Simulation summary

## B1 aluminum nitride, +0.5% biaxial strain in the (001) plane
PBEsol on HSE06 bands+SOC results
orientation-averaged electron mobility at 300 K: 755.4 cm²/(V s)
average electron mobility in the strained plane at 300 K: 836.6 cm²/(V s)
μe at 300 K (⊥ strained plane): 592.9 cm²/(V s)
directionally averaged hole mobility at 300 K: 85.77 cm²/(V s)
μh (strain-plane average, 300 K): 87.38 cm²/(V s)
out-of-plane hole mobility at 300 K (normal to the strain plane): 82.54 cm²/(V s)
expt.: unstrained AlN (P63mc): electron mobility = 426 cm²/(V s); unstrained AlN (wurtzite, P63mc): hole mobility = 14 cm²/(V s) (highest value)

## SrAg3Ga2 (P6/mmm, #191)
r²SCAN+SOC results
average DOS within approximately ±0.4 eV of the Fermi level: 0.412 states/eV per atom

## NiAs-type SnCu, -2.4% biaxial strain in the (10-10) plane
r2SCAN results
average DOS within approximately ±0.2 eV of the Fermi level: 0.308 states/eV per atom
mean magnitude of the group velocity on the Fermi surface: 11.94 10⁵ m/s
mean biaxial stress (tension positive): -3.214 GPa

## CaTe (Pm-3m), at 1.5 GPa
PET-OMat-S+D3(BJ) (machine-learned potential) results
atomic volume: 27.8 A^3/atom
expt.: CaTe (Fm-3m) at ambient pressure: volume = 31.93 Å³/atom (diffraction)

## K2Na2TiTe4 (C222, #21), +1% biaxial strain in the (100) plane
HSE06 results
a: 7.000 Å
lattice constant b: 14.87 Å
lattice parameter c: 7.368 Å
volumetric mass density: 2.955 g/cm3
⟨dNN⟩: 2.938 Å
shortest bond length from Na to its first coordination sphere: 3.029 Å

## NdNi4In (F-43m)
PBEsol results
volumetric mass density: 9.595 g/cm3
⟨dNN⟩: 2.599 Å
a: 6.992 Å
In-site bond length averaged over the 16 nearest neighbours: 2.929 Å
expt.: a = 7.118 Å (MgCu4Sn type)

## Cd4S2TeSe (I-4m2, #119)
r2SCAN results
computed band gap: 0.00 eV

## As2SnSe5 (P1, #1), on the lattice of Sb2SnSe5
optB88-vdW results
computed band gap: 0.84 eV